Computed values

According to PET-MAD-S 1.6 (machine-learned potential), C2MoTa [P-6, #174] has a single-crystal elastic constant C44 of 153.9 GPa, a Poisson's ratio (Hill) of 0.294, a polycrystalline longitudinal sound velocity of 6.553 km s⁻¹, a polycrystalline shear wave velocity of 3.541 km s⁻¹ and a Debye temperature from elastic constants of 521.2 K.
According to AM05, FI3K2V [Immm, #71] has a V/N of 32 Å³ per atom.
According to DFT (PBEsol), GaInSTe [Pm, #6] (-1% biaxial strain parallel to (001)) has a V/N of 25 Å³ per atom.
According to r2SCAN meta-GGA, AuPt2Zn [I-4m2, #119] (remark: doubtful: differences from other cells or methods may come from unequal k-meshes, smearings or other settings; without LO-TO splitting) has a highest Γ-point phonon frequency of 173 1/cm.
At the HSE06 hybrid DFT level, Cs2P2Pt [Cmcm, #63] shows a calculated VBM–CBM gap of 1.7 eV.
At the DFT (PBEsol) level, N4NbZr3 [Pm-3m, #221] (remark: without LO-TO splitting) shows a highest Γ-point phonon frequency of 518 1/cm.
At the TM level, HfMgPtZn [F-43m, #216] (+0.75% biaxial strain parallel to (001)) shows a V/N of 17 Å³ per atom.
According to r2SCAN meta-GGA, P3Y2Zr [I4/mmm, #139] (-0.5% biaxial strain parallel to (001)) has a V/N of 21 Å³ per atom.
According to r2SCAN meta-GGA, BaCa2O2SrTe2 [P3m1, #156] (+2.4% biaxial strain parallel to (0001)) has a lattice parameter a of 4.546 angstrom, a lattice constant c of 13.55 angstrom, a ρ_calc of 4.057 g cm⁻³, an average distance from each atom to its closest neighbor of 2.490 angstrom, a minimum first-shell distance around Te of 3.006 angstrom and a largest Te–ligand distance in the first coordination shell of 3.008 angstrom.
According to HSE06 hybrid DFT, LiMoOsAl [F-43m] (-2.4% biaxial strain in the (001) plane) has a calculated VBM–CBM gap of 0.0 eV.
According to HSE06 hybrid DFT, CdPbSnSe2Te [Imm2] (remark: doubtful) has a calculated VBM–CBM gap of 0.4 eV.
According to PET-OMat-S (machine-learned potential), CdMg2PtSr [I4mm, #107] has a Hill shear modulus of 16.46 GPa, a Young's modulus (Voigt–Reuss–Hill average) of 43.59 GPa, a single-crystal elastic constant C11 of 53.88 GPa, a single-crystal elastic constant C12 of 32.70 GPa, a single-crystal elastic constant C13 of 35.17 GPa and a single-crystal elastic constant C33 of 58.63 GPa.
According to SevenNet-l3i5 (machine-learned potential), CaSc2Au3 [P4/mmm] has a Hill shear modulus of 24.19 GPa, a Young's modulus (Voigt–Reuss–Hill average) of 66.08 GPa, a single-crystal elastic constant C11 of 108.8 GPa, a single-crystal elastic constant C12 of 69.06 GPa, a single-crystal elastic constant C13 of 65.88 GPa and a single-crystal elastic constant C33 of 120.7 GPa.
According to DFT (PBEsol), AlCd2In3O8 [R-3m, #166] (remark: doubtful) has a mean clamped-ion dielectric constant of 4.762, a mean phonon thermal conductivity κ_ph at a temperature of 300 K of 12.30 W/m·K, an in-plane (⊥ c) lattice thermal conductivity at 300 K of 12.69 W/m·K, a κ_L,c(300 K) of 11.53 W/m·K, a mean phonon thermal conductivity κ_ph at 300 K, excluding phonon-isotope scattering of 12.42 W/m·K and a n_avg (long-wavelength limit, mean over directions) of 2.182.
In experiments on BaMg2Bi2 (P-3m1), the volume is 33.63 Å³/atom (diffraction). According to r2SCAN meta-GGA, BaMg2Bi2 [I4/mmm] has a V/N of 33 Å³ per atom.
According to MS-B86bl, IrPdTi6 [I4/mmm, #139] has an E_f of -0.4 eV per atom.
According to PET-MAD-S 1.6 (machine-learned potential), Cd5MgSSe5 [R3, #146] has an E_f of -0.9 eV per atom.
According to r²SCAN-L, Al2As2In3N3 [R3m, #160] has an E_f of -0.2 eV per atom.
According to DFT (PBEsol), Al4GaP5 [I-4, #82] (remark: without LO-TO splitting) has a highest Γ-point phonon frequency of 436 1/cm.
According to r2SCAN meta-GGA, In4N3P [P3m1, #156] has an E_f of 0.0 eV per atom.
According to MS2, Ga2HfPt4Y [P-6m2, #187] (remark: doubtful: it includes the strain energy of another functional's geometry) has an E_f of -1.0 eV per atom.
According to r2SCAN meta-GGA, Cs4SiSnZn2 [Amm2, #38] has a V/N of 41 Å³ per atom.
At the r2SCAN meta-GGA level, Al3InSb4 [P-43m, #215] shows a calculated VBM–CBM gap of 1.2 eV.
According to PET-OMAD-S+D3(BJ) (machine-learned potential), Cd2PbSe4Zn [I-42m, #121] has an E_f of -0.4 eV per atom.